Ni3PdCd8 in Pm-3m
functional: r2SCAN
volume: 19.7 Å³ per atom

cubic ordered Ba<sub>0.25</sub>Sr<sub>0.75</sub>O in Pm-3m, cubic
functional: rigid-ion Morse (force field)
volume: 18.0 Å³ per atom

HgMnSeTe in P3m1
functional: PBEsol
remark: not the ground state
volume: 29.3 Å³ per atom

triclinic ordered Ni<sub>5</sub>Si<sub>0.5</sub>Ge<sub>0.5</sub> in P-1, triclinic
functional: HSE06
remark: doubtful
volume: 11.1 Å³ per atom

MgAuPdZn in F-43m
functional: MACE-MPA-0 (machine-learned potential)
volume: 16.1 Å³ per atom

Ga5Al2As4Sb3 in R3m
functional: LDA
volume: 24.7 Å³ per atom

cubic cesium titanium fluoride Cs<sub>2</sub>TiF<sub>6</sub> in Fm-3m, cubic
functional: PBEsol
volume: 20.0 Å³ per atom
measured: Cs2TiF6 (P-3m1): volume 18.59 Å³/atom (295 K, diffraction)

tetragonal LaCuAl<sub>2</sub>Ga intermetallic in I4mm, tetragonal
functional: LDA
volume: 18.4 Å³ per atom